{"compound": "monoclinic Fe5Co2Ni3", "space_group": "#10", "method": "GGA-PBEsol", "a-axis length [Å]": 4.306, "lattice constant b [Å]": 2.462, "unit-cell edge length c [Å]": 10.24, "lattice parameter β (conventional cell) [deg]": 98.28}
{"compound": "NaCl-type NaI", "method": "r²SCAN", "computed bandgap energy [eV]": 4.56, "experimental value": "optical gap = 5.6 eV (lowest absorption peak)"}
{"compound": "tetragonal Si5C", "space_group": "#119", "system": "N substitutional on C, 1-in-5 replacement", "method": "BLYP", "N(E) within ~0.4 eV of E_F [states/eV per atom]": 0.107}
{"compound": "ordered GaAs0.4Sb0.6", "system": "(100) thin film, ~8 Å thick ({110} of the parent cubic lattice), outermost As replaced by N", "method": "HSE", "computed min. direct gap [eV]": 1.393}
{"compound": "rhombohedral ScTaC2", "space_group": "#166", "system": "neutral C self-interstitial, supercell size: 28 atoms, reference: pure elements", "method": "PW91", "remark": "doubtful: it includes the strain energy of another functional's geometry", "E_f [eV]": 3.56}
{"compound": "FeB-type LaSi(010) surface", "space_group": "#62", "system": "7.9 Å thick film", "method": "GGA-PBE", "work function [eV]": 2.89}
{"compound": "Mo4Re", "space_group": "C2/m", "method": "GGA-PBEsol", "computed bandgap energy [eV]": 0.00}
{"compound": "WS2", "system": "neutral vacancy on the W sublattice in a sheet, 36-atom supercell", "method": "GGA-PBE", "electron affinity χ [eV]": 5.29}
{"compound": "VPtSi", "system": "(110) thin film, thickness: approx. 8 Å, indexing: ordered cell, substitution: Zr for outermost Si", "method": "vdW-DF-C09", "magnetization M [μB per atom]": 0.32}
{"compound": "rhombohedral ordered Hg0.5Zn0.5Se0.5S0.5", "space_group": "#160", "method": "SevenNet-l3i5 (machine-learned potential)", "average volume per atom [A^3/atom]": 25.2}
{"compound": "trigonal CaBe2As2(11-20) surface", "space_group": "#164", "system": "11.4 Å thick film", "method": "SCAN", "remark": "doubtful: it includes the strain energy of another functional's geometry", "specific surface energy [J m-2]": 0.72}
{"compound": "B1 YSb(001) surface", "system": "18.4 Å thick film", "method": "r2SCAN+rVV10", "remark": "doubtful: it includes the strain energy of another functional's geometry", "specific surface energy [J m-2]": 0.71}